First-principles data

crystal & space group & case & lab value & theory & calculated energy gap [eV] \\
\hline
1T-SnSe2 & P-3m1 & - & band gap 1.02 eV & HSE06, corrected for spin-orbit coupling & 1.41 \\
Ta$_{2}$SrO$_{6}$ & Pnma, #62 & - & band gap 4.4 eV (orthorhombic) & revPBE & 3.29 \\
SrNa$_{2}$GeS$_{4}$ & R3c, #161 & geometry: r2SCAN & band gap 3.8 eV (powder, optical absorption edge) & CAM-B3LYP & 6.64 \\
Bi$_{4}$GeTe$_{7}$ & P-3m1, #164 & at the r2SCAN+rVV10 geometry & band gap 0.17 eV (layered, alternating Bi2Te3 quintuple and GeBi2Te4 septuple layers, PbBi4Te7 type, single crystal, 23 K, ARPES) & HISS & 1.10 \\
α-NaSbS$_{2}$ & - & geometry: r2SCAN & band gap 1.73 eV (monoclinic, powder, 300 K, UV-Vis diffuse reflectance) & DD-RSH-CAM with spin-orbit coupling & 1.77 \\
marcasite-type RuP$_{2}$ & Pnnm, #58 & - & optical gap 0.8 eV (300 K, direct) & r²SCAN0 & 1.81 \\
mixed-valence perovskite AuCsI$_{3}$ & - & at the r2SCAN+rVV10 geometry & optical gap 1.31 eV (distorted perovskite, optical reflectivity) & mTASK & 0.64 \\
1T-PtS$_{2}$ & - & - & band gap 0.95 eV (layer-type structure) & r²SCAN+rVV10 & 0.78 \\